HSE12s predicts that tetragonal MgSc2Ir in No. 123 has a calculated band-gap energy of 0.00 eV.
HSE06 gives orthorhombic Co4PtFe in No. 25 a net spin moment of 1.88 μB per atom.
LDA gives monoclinic C20H12F2N4O4 in No. 9 (remark: doubtful: it includes the strain energy of another functional's geometry) an enthalpy of formation of -0.31 eV atom⁻¹.
SevenNet-0 (machine-learned potential) predicts that orthorhombic Y2Ni3 in No. 64 has a frequency of the lowest Γ-point optical mode (negative values denote imaginary frequencies) of 60.84 1/cm.
r²SCAN-L gives Li8Hg in I4/mmm a calculated band-gap energy of 0.00 eV.
GGA-PBEsol gives orthorhombic Co2Zn2SnGe in No. 38 an atomic volume of 15.4 Å3/atom.
MACE-MPA-0 (machine-learned potential) predicts that Zr2V3Mo2 in R-3m (remark: doubtful: it relaxed to a cell whose proportions differ from the given one's by over 8%) has a frequency of the lowest Γ-point optical mode (negative values denote imaginary frequencies) of 96.09 1/cm.
rVV10 predicts that tetragonal V5Se2 in No. 139 (at the lattice parameters of Nb5Se2) has an average nearest-neighbour interatomic distance of 2.646 angstrom and a mean first-shell distance ⟨R⟩ for the V site of 2.913 angstrom.
In the lab, unstrained NiO (Fm-3m) shows an ordered moment of 2 μB (for Ni, bulk). WC predicts that bunsenite (NiO) (-0.8% (001) biaxial strain) (remark: not the ground state) has a N(E) within ~0.2 eV of EF of 0.744 states/eV per atom, a ⟨vF⟩ of 3.214 10⁵ m/s, a spin polarisation of the electronic states near the Fermi level of -9.17 % and a largest on-site spin moment of 1.241 μ_B.
HSEsol gives rhombohedral Nb7Ir in No. 166 a N(E) within ~0.4 eV of EF of 0.679 states/eV per atom.
GGA-PBEsol predicts that orthorhombic Cu2HgGeTe4 in No. 40 has an atomic volume of 28.2 Å3/atom.
GGA-PBEsol gives monoclinic PtAgF6 in No. 12 an enthalpy of formation of -1.26 eV atom⁻¹.
When unstrained VO2 (monoclinic M1, P21/c) is measured, the band gap is 0.6 eV. r²SCAN predicts that rutile VO2 in No. 136 (shear strain of +0.75% between the [110] and [001] directions) has a calculated band-gap energy of 0.00 eV.
optB86b-vdW predicts that Ni5Sn2 in P4/mmm has a N(E) within ~0.2 eV of EF of 0.441 states/eV per atom.
r²SCAN gives hexagonal Nb2PbC in No. 194 a density of 10.09 g/cm3, an average nearest-neighbour interatomic distance of 2.420 angstrom, a length of lattice vector a of 3.342 angstrom, a cell length c of 13.79 angstrom and an average distance from the Pb site to its 12 nearest neighbors of 3.203 angstrom.
HSE06+D3(BJ) predicts that MnS2 in Fmm2 has a net spin moment of 1.00 μB per atom.